Computed values

[PBE] M'-YTaO4 (space group P2/c): volume per atom = 13 Å^3/atom; vs measured: volume 12.21 Å³/atom (diffraction)
[PET-OMAD-S (machine-learned potential)] rhombohedral PbSiGe2 (space group R3m, no. 160), -3% biaxial strain in the (11-20) plane: volume per atom = 25 Å^3/atom
[PET-OMAD-S+D3(BJ) (machine-learned potential)] rhombohedral InAlO3 (space group R3c, no. 161): volume per atom = 10 Å^3/atom
[LDA] rock-salt strontium telluride, -2.4% uniaxial strain along [001]: volume per atom = 34 Å^3/atom
[r²SCAN] orthorhombic TaW (space group Cmmm, no. 65): volume per atom = 17 Å^3/atom
[PBEsol] monoclinic GeSiO4 (space group P2_1, no. 4): volume per atom = 15 Å^3/atom
[r²SCAN] Al6N5P (space group Cm): volume per atom = 12 Å^3/atom
[PBEsol] orthorhombic Fe3Co2 (space group Fmmm, no. 69), +2.25% biaxial strain in the (001) plane: volume per atom = 11 Å^3/atom
[LDA] tetragonal CdSnSSe (space group P4/mmm, no. 123), at 4 GPa: volume per atom = 21 Å^3/atom
[PBEsol] Nb3Mo3AgAl (space group Pmm2), -1.2% uniaxial strain along [010]: volume per atom = 16 Å^3/atom
[PBE] orthorhombic Sn4SiC3 (space group Pmm2, no. 25): volume per atom = 19 Å^3/atom
[PBE+D3] GaSb (gallium antimonide): volume per atom = 30 Å^3/atom
[r²SCAN] monoclinic Hf6ZrN7 (space group C2/m, no. 12), +1.6% biaxial strain in the (001) plane: volume per atom = 12 Å^3/atom
[MACE-MPA-0 (machine-learned potential)] monoclinic Ga2Al2P3Sb (space group Pm, no. 6): volume per atom = 23 Å^3/atom
[PBEsol] orthorhombic Al3GaSb2As2 (space group Cmm2, no. 35): volume per atom = 26 Å^3/atom
[PBEsol] trigonal K2Sb2HfS6 (space group P-3, no. 147): volume per atom = 26 Å^3/atom
[PET-OMAD-S (machine-learned potential)] monoclinic MoTi7N8 (space group P2/m, no. 10): volume per atom = 9 Å^3/atom
[PBE] rhombohedral Hf3Ti2N5 (space group R-3m, no. 166), -1.6% biaxial strain in the (0001) plane: volume per atom = 11 Å^3/atom
[MACE-MPA-0 (machine-learned potential)] orthorhombic TiTaGe2 (space group Pmm2, no. 25): volume per atom = 16 Å^3/atom
[MACE-MPA-0 (machine-learned potential)] tetragonal LaTaO4 (lanthanum tantalate) (space group P-4m2, no. 115): volume per atom = 13 Å^3/atom; vs measured: LaTaO4 (Cmc21): volume 13.61 Å³/atom (diffraction)
[PBE] tetragonal Li4SnO4 (space group I4/m, no. 87): volume per atom = 12 Å^3/atom
[SevenNet-l3i5 (machine-learned potential)] rhombohedral In2GaAlSe6 (space group R3, no. 146), +2.25% uniaxial strain along [0001]: volume per atom = 24 Å^3/atom
[PBEsol] monoclinic GaAlO3 (space group Cm, no. 8), -1.5% biaxial strain in the (100) plane: volume per atom = 10 Å^3/atom
[LDA] monoclinic Hf3ZrS5Se3 (space group Pm, no. 6), +1.5% uniaxial strain along [100]: volume per atom = 22 Å^3/atom